Calculated properties

compound	space group	case	functional	remark	result	experiment
InGa2Al3As6	P1, no. 1	Si_As defect (site 4 of 6), 1 out of 12	DFT-PBE	-	calculated widest band gap in the vicinity of the Fermi level 0.551 eV; calculated HOMO-LUMO gap 0.000 eV	-
manganese sulfide	I-4m2, no. 119	-	DFT-HSE06	-	calculated widest band gap in the vicinity of the Fermi level 3.425 eV; calculated HOMO-LUMO gap 3.425 eV; largest local magnetic moment (spin contribution) 4.250 μ_B	MnS (α, Fm-3m): ordered moment = 5 μB (for Mn, low temperature, neutron diffraction)
HfSn5C6	P31m, no. 157	-	SCAN	doubtful: it includes the strain energy of another functional's geometry	ΔH_mix relative to SnC (P63mc) and HfC (P63mc) 85.58 meV atom⁻¹	-
(111) CaF2-type nickel disilicide surface	-	thickness t = 9.3 Å	DFT (LDA)	-	work function 4.7 eV	NiSi2 (Fm-3m): work function = 5.03 eV
(100) Zr3Si2 surface	P4/mbm, no. 127	thickness t = 10.7 Å	DFT (LDA)	-	D(E) averaged from about 0.2 eV below to about 0.2 eV above EF 1.020 states/eV per atom	-
zinc blende boron phosphide	-	-	DFT-PBE	-	calculated lowest direct band-gap energy E_dir 3.401 eV	BP (F-43m): smallest direct gap = 4.25 eV (film, photo- and electroreflectance)
GeSb2Te4	R3m	sheet, 2 layers	DFT (LDA)	doubtful	work function 3.7 eV	-
RbBSe3	P21/c	(001) surface, 8.9 Å film	HSE06@PBE	-	ionization energy 5.2 eV	-
Ti9WGe6	Amm2, no. 38	-	DFT-PBE	-	a 5.185 Å; cell length b 12.92 Å; lattice constant c 7.675 Å	-
(110) Ti3CoPd2Ge3 surface	Amm2, no. 38	thickness t = 3.5 Å	DFT-PBE	-	average nearest-neighbor distance 2.422 Å; slab thickness between the outermost nuclei 2.928 Å; shortest interatomic distance d_min 2.206 Å	-
Fe6Ga2C	P4/mmm, no. 123	-	AM05	-	D(E) averaged from about 0.4 eV below to about 0.4 eV above EF 0.867 states/eV per atom; electron spin polarization in an energy window around EF -44.47 %; largest local magnetic moment (spin contribution) 1.960 μ_B	-
(010) ScCu2InO4 surface	C2/m, no. 12	thickness t = 8.1 Å	DFT-HSE06	-	calculated bandgap energy 1.9 eV	-